[PBE] Cu2S [Pn-3m]: cell volume per atom = 20.1 Å³/atom [measured: Cu2S (P43212): volume = 15.02 Å³/atom (diffraction)]
[PET-MAD-S 1.6 (machine-learned potential)] HfZr3Si8 [C222]: cell volume per atom = 16.5 Å³/atom
[PBE] ZrTi2O6 [C2]: cell volume per atom = 21.6 Å³/atom
[r2SCAN] GeO2 [P6_3/mmc]: cell volume per atom = 20.8 Å³/atom [measured: GeO2 (P42/mnm): volume = 9.21 Å³/atom (diffraction)]
[PET-OMat-S (machine-learned potential)] LuYIn2O6 [P3m1], at p = 9 GPa: cell volume per atom = 12.3 Å³/atom
[PBEsol] Al3NPAs [P3m1], ε_[0001] = -2.4%, uniaxial: cell volume per atom = 17.3 Å³/atom
[WC] RuCoPdNi [Pmmm]: cell volume per atom = 12.5 Å³/atom
[PBE] Cs2NaBiI6 [Fm-3m], -1.5% biaxial strain in the (111) plane: cell volume per atom = 48.4 Å³/atom